Calculated properties

Formula & Symmetry & System & Method & Result & measured \\
\hline
ScAgSe2 & R3m & -1.5% uniaxial strain along [0001] & MS-B86bl & atomic volume 24.1 A^3/atom & - \\
InGeSb & No. 8 & - & HSE06 & atomic volume 24.8 A^3/atom & - \\
Mn3FeNi2 & No. 123 & (110)-plane biaxial strain: +3% & MEAM (force field) & lowest zone-centre optic mode frequency (negative when imaginary) 116.8 1/cm & - \\
ZrTiTa4Mo6 & No. 12 & - & optPBE-vdW & DOS within ~0.4 eV of EF 1.069 states/eV per atom & - \\
tungstenite (WS2) & No. 194 & - & r²SCAN+rVV10 & calculated smallest direct gap 1.890 eV & smallest direct gap = 1.98 eV (300 K, A exciton transition energy, exciton binding not added) \\
Sb2Se2Te & R-3m & -3% uniaxial strain along [0001] & PET-OMat-S+D3(BJ) (machine-learned potential) & strain-induced change in total energy 1.840 meV/atom; uniaxial tensile stress (negative in compression) -0.725 GPa & - \\
BeCuAgSnTe4 & No. 82 & - & optB86b-vdW & heat of formation -0.15 eV atom⁻¹ & - \\
CsRb2InCl6 & No. 146 & - & PBEsol & Voigt–Reuss–Hill shear modulus 5.07 GPa; Young's modulus (Voigt–Reuss–Hill average) 13.68 GPa; elastic tensor component C11 25.39 GPa; elastic tensor component C12 15.65 GPa; elastic tensor component C13 12.07 GPa & - \\
CSi2Ge3 & No. 44 & - & PET-OMAD-S (machine-learned potential) & Voigt–Reuss–Hill shear modulus 58.97 GPa; Young's modulus (Voigt–Reuss–Hill average) 147.5 GPa; polycrystalline Poisson's ratio ν (Hill average) 0.251; empirical Vickers hardness estimate 8.905 GPa; aggregate compressional wave velocity VP 6.297 km/s; transverse elastic wave velocity in the polycrystal 3.631 km/s & - \\
SrHfO3 & C2/m & - & PBEsol & maximum zone-centre phonon frequency ω_max of the modelled cell 650.2 1/cm & - \\
ordered SnS1.5Te0.5 & No. 164 & - & r²SCAN+D3(BJ) & maximum zone-centre phonon frequency ω_max of the modelled cell 313.4 1/cm & - \\
Ca2BiInS5 & No. 36 & - & PET-MAD-S 1.6 (machine-learned potential) & heat of formation -1.38 eV atom⁻¹ & - \\
SrMg2SbBi & P3m1 & - & r2SCAN & θD^el 245.3 K & - \\
InCdF2Cl & No. 99 & - & rVV10 & atomic volume 22.7 A^3/atom & - \\
Rb2K2Sr3CaAs4 & No. 42 & - & optB88-vdW & electron effective mass m* 0.21 m0 & - \\
SnPbGe3Si3 & No. 6 & (001)-plane biaxial strain: -0.8% & GFN1-xTB (tight binding) & atomic volume 26.1 A^3/atom & - \\
LaZn3In & No. 107 & - & PBEsol & heat of formation -0.35 eV atom⁻¹ & - \\
InAl3PSb3 & No. 160 & - & OFR2 & electron effective mass m* 0.18 m0 & - \\
In4GeP2S & I-42m & - & PET-MAD-S 1.6 (machine-learned potential) & atomic volume 26.7 A^3/atom & - \\
RbKH2Cl4 & I422 & - & RPA@r²SCAN & energy relative to the composition-weighted average of KHCl2 and RbHCl2 in their I4/mcm forms 4.687 meV/atom & - \\
LaAuSb & No. 186 & - & r2SCAN & atomic volume 27.4 A^3/atom & LaAuSb (P63/mmc): volume = 26.13 Å³/atom (295 K, diffraction) \\
Nb6WPt & I4/mmm & - & r²SCAN-L & DOS within ~0.2 eV of EF 0.774 states/eV per atom & - \\
Sr2OPo & P4/nmm & - & DD-RSH-CAM & calculated energy gap 3.09 eV & - \\
TiMo2Si2C5 & No. 156 & - & r²SCAN+SOC & DOS within ~0.2 eV of EF 0.343 states/eV per atom & - \\